DFT results

Calculations on CuAlSe2 [P63/mmc] with HSE yield a calculated energy gap of 1.9 eV. When CuAlSe2 (I-42d) is measured, the band gap is 2.67 eV (295 K).

Calculations on NiMnSb2O8 [Cmmm] with r²SCAN (remark: doubtful) yield a calculated energy gap of 0.4 eV.

With HSE, we obtain for Cu2CdSiTe4 [Fmm2] a calculated energy gap of 1.3 eV.

With r²SCAN, we obtain for Co2Pt2Cu3 [C2/m] a calculated energy gap of 0.0 eV.

With LDA, we obtain for ordered In0.875Al0.125N [Cm] (at 8 GPa) a calculated energy gap of 0.2 eV.

Calculations on GeSeTe [Immm] (at 4.5 GPa) with LDA yield a calculated energy gap of 0.0 eV.

Calculations on Ta2NbSbO10 [Pm] (+3% biaxial strain in the (010) plane) with PBE0@PBE yield a calculated energy gap of 4.0 eV.

Calculations on InAl5As5Sb [Cm] (+1.6% uniaxial strain along [010], other dimensions held) with HSE yield a calculated energy gap of 1.7 eV.

Calculations on TlRhSe2 [R-3m] (on the lattice of KRhSe2) with GGA-PBEsol yield a calculated energy gap of 0.0 eV.

Calculations on Cd5Zn2S6Se [R3m] (-3% uniaxial strain along [0001]) with HSE yield a calculated energy gap of 2.2 eV.

Calculations on Zr6CrSb2 [P-62m] with MVS yield a calculated energy gap of 0.0 eV.

With r²SCAN, we obtain for Nb3VCr2Co2 [Pmm2] a calculated energy gap of 0.0 eV.

With r²SCAN, we obtain for CdHg3S4 [R3m] (-1.2% uniaxial strain along [11-20]) (remark: doubtful: the gap is so narrow that the bands may be crossed or inverted) a calculated energy gap of 0.1 eV.

With GGA-PBEsol, we obtain for Nb2Si3C5 [I-4m2] (-3.6% biaxial strain in the (001) plane) a calculated energy gap of 0.0 eV.

Calculations on Ca3Mg6Sb2PAs3 [P31m] with GW (G0W0 from r²SCAN) yield a calculated energy gap of 2.2 eV.

Calculations on Sn4GeSiC2 [Pm] with HSE yield a calculated energy gap of 0.0 eV.

With PBEsol0, we obtain for ferroelectric LiTaO3 [R3c] (+2.25% shear strain between [0001] and [11-20]) a calculated energy gap of 6.0 eV. Measurements on unstrained LiTaO3 (R3c) find a band gap of 4.5 eV (UV absorption edge).

Calculations on Co4Ge [C2/c] (no spin) with HSE yield a calculated energy gap of 0.0 eV.

Calculations on C15 HfW2 [Fd-3m] (on the lattice of TaW2) with HSE yield a calculated energy gap of 0.0 eV.

With BEEF-vdW, we obtain for Ag3Cd2F7 [I4/mmm] (at 16 GPa) a calculated energy gap of 1.2 eV.

Calculations on Ru2FeAl [Fm-3m] (-1.6% biaxial strain in the (110) plane) with HSE (remark: not the ground state) yield a calculated energy gap of 0.0 eV.

With GGA-PBEsol, we obtain for SiGe [P-4m2] (+1.5% biaxial strain in the (100) plane) a calculated energy gap of 0.2 eV. In experiments on Si0.5Ge0.5 (alloy, amorphous), the optical gap is 1.45 eV (film, hydrogenated a-Si,Ge:H, about 50 at.% Ge, glow discharge, Tauc plot).

Calculations on Sn2WMoSe8 [P3m1] (+6.75% shear strain between [0001] and [1-100]) with LDA yield a calculated energy gap of 0.0 eV.

Calculations on GaB4NP4 [R3m] with HISS yield a calculated energy gap of 0.0 eV.

Calculations on Pt2CuAl [Cmmm] with HSE yield a calculated energy gap of 0.0 eV.

With r²SCAN, we obtain for BaAg2C2O6 [P-3] (on the lattice of PbAg2C2O6) a calculated energy gap of 2.9 eV.

Calculations on Hf4InC2Sb [P-6m2] (at 7.5 GPa) with HSE yield a calculated energy gap of 0.0 eV.

Calculations on CaTiIrAl [F-43m] with B1WC yield a calculated energy gap of 1.5 eV.

With LDA, we obtain for Ga7AlAs2Sb6 [Pm] a calculated energy gap of 0.0 eV.

Calculations on WNi4Ag3 [I4/mmm] with r²SCAN yield a calculated energy gap of 0.0 eV.

With GW (G0W0 from r²SCAN), we obtain for CdGaAlSe2TeS [P1] (on the lattice of MgGaAlSe2TeS) a calculated energy gap of 2.7 eV.

With LDA, we obtain for LiSeAsS [Cm] a calculated energy gap of 0.6 eV.